compound; symmetry; case; measured; functional; remark; average volume per atom [Å³ per atom]
Co6Sn5Al; Cmmm; -; -; r²SCAN; -; 14.6
lead dioxide; I41/amd, No. 141; -; PbO2 (P42/mnm): volume 13.87 Å³/atom (diffraction); MACE-MPA-0 (machine-learned potential); -; 16.6
Sn2Ge2SeTe3; Pm, No. 6; -0.8% [010] uniaxial strain; -; r2SCAN+rVV10; -; 29.1
HfTiMoPd; P4mm; -; -; GGA-PBEsol; -; 16.4
TiRhCu2; I4/mmm; +1.5% uniaxial strain along [100]; -; r²SCAN; -; 13.1
SrMnP; P4/nmm, No. 129; under 4.5 GPa; -; HSE06; doubtful: the cell isn't fully relaxed; 20.8
SrPdCuGe2; I-4m2, No. 119; -; -; MACE-MPA-0 (machine-learned potential); -; 19.8
SrHSeBr; P63mc; -; -; r²SCAN; -; 28.1
Pb3CdSe4; P4/mmm, No. 123; -1% isotropic strain within the (100) plane; -; r2SCAN-L; -; 27.9
Au4CuIn4; I-42m, No. 121; -; -; HSE06; -; 20.7
WIrNi2Ge2; P4mm, No. 99; -; -; PET-OMat-S (machine-learned potential); -; 13.7
antiperovskite Ba3SnO; Pm-3m; +1.2% biaxial strain in the (110) plane; unstrained Ba3SnO (Pm-3m): volume 32.34 Å³/atom (diffraction); MACE-MPA-0 (machine-learned potential); -; 33.7
Ti2Bi; I4/mmm, No. 139; under 8 GPa; -; PET-OMat-S (machine-learned potential); -; 19.0
InMn2Rh3; P4/mmm, No. 123; +0.8% [001] uniaxial strain; -; MACE-MPA-0 (machine-learned potential); -; 15.1
HgMoIr2; P4/mmm; -; -; GGA-PBEsol; -; 15.6
Au2CdZn; I4/mmm, No. 139; -; -; MS1; doubtful: it relaxed to a cell whose proportions differ from the given one's by over 8%; 16.9